First-principles data

| compound | space group | case | theory | remark | computed electronic band gap [eV] | expt. |
|---|---|---|---|---|---|---|
| Al5P3As2 | C2 | - | r2SCAN+D3(BJ) | - | 1.84 | - |
| Nb2AlSn3 | Fdd2 | - | DFT-HSE06 | - | 0.00 | - |
| Pb4STe3 | R-3m | -3% biaxial strain in the (0001) plane | WC | doubtful: the gap is so narrow that the bands may be crossed or inverted | 0.07 | - |
| molybdite (molybdic anhydride) | - | +1.6% (010) biaxial strain | DFT-HSE06 | - | 3.51 | unstrained MoO3 (orthorhombic alpha-MoO3, Pnma): band gap 3.2 eV |
| Sr3NiBi2O9 | P-3m1 | - | DFT-HSE06 | - | 0.00 | - |
| Cs2HfBr5I | I4mm | - | DFT-HSE06 | - | 3.71 | - |
| CoPdAuAgSn4 | Cm | - | DFT-r2SCAN | - | 0.00 | - |
| Sn2WSe4Te2 | P3m1 | - | DFT-HSE06 | - | 0.00 | - |